First-principles data

Compound; Space group; System; Method; Remark; Result; experiment
BiSbTe3; C2/m; -; rev-vdW-DF2; doubtful: it includes the strain energy of another functional's geometry; ΔEf -0.17 eV atom⁻¹; -
ZnSnO3; R32; Bi substituting for Sn, 1 in 8; DFT-PBEsol; -; substitution energy 2.52 eV; -
ilmenite sodium antimonate; -; -; PET-OMAD-S (machine-learned potential); -; atomic volume 13.2 Å³/atom; volume 12.92 Å³/atom (diffraction)
3R-MoS2; R3m; -; HSE06@PBE; -; calculated direct band gap 2.433 eV; -
Ca2TiRuO6; P4/mmm; -; DFT (LDA); -; "C33 442.6 GPa; C44 66.78 GPa"; -
Sn3PbSe4; Pm-3m; point defect V_Se^{0} (next to 6 Sn), pure-element reservoirs, 32-atom supercell; DFT (LDA); doubtful: it includes the strain energy of another functional's geometry; defect formation enthalpy ΔHf 2.35 eV; -
GaAlP2(11-20) surface; P3m1; 9.6 Å thick layer; DFT-PBEsol; -; ionization potential (IP) 5.63 eV; -
NbZrO4; P4/mmm; -; DFT-PBEsol; -; "lattice constant a 3.553 Å; cell parameter along the c axis 4.971 Å; D_calc 6.567 g/cm^3; mean nearest-neighbour distance 2.157 Å; average distance from Zr to its 8 nearest neighbors 2.184 Å"; -
Zn2NCl; P3m1; 2D sheet, thickness 1 layer; PET-OMAD-S+D3(BJ) (machine-learned potential); -; energy of cleavage 0.47 J m⁻²; -
zincblende aluminum phosphide; -; -; GFN1-xTB (tight binding); -; K0 62 GPa; bulk modulus 95 GPa
MgZn3O4; P3m1; -; WC; -; "calculated max. energy gap near EF 1.111 eV; calculated electronic gap between occupied and empty levels 1.111 eV"; MgZn3O4 (alloy, P63mc): band gap 3.83 eV (film, optical absorption)
chromium diantimonide(010) surface; Pnnm; 16.9 Å thick layer; DFT (LDA); -; magnetic moment 0.86 μ_B/atom; -
RuAl2Co; Fm-3m; -; DFT-PBE; -; calculated bandgap energy 0.00 eV; -
MgZnSe2; P3m1; point defect P_Se (site 2 of 6), 1-in-18 replacement; DFT-PBE; -; substitution energy 2.86 eV; -
Ta3Mo3N4; P4mm; point defect P_N (site 3 of 4), 25% P doping; TPSS; -; DOS within ~0.4 eV of EF 0.440 states/eV per atom; -
W3MoS5Se3; Cm; -; DFT-HSE06; -; "calculated max. energy gap near EF 1.345 eV; calculated electronic gap between occupied and empty levels 1.345 eV"; -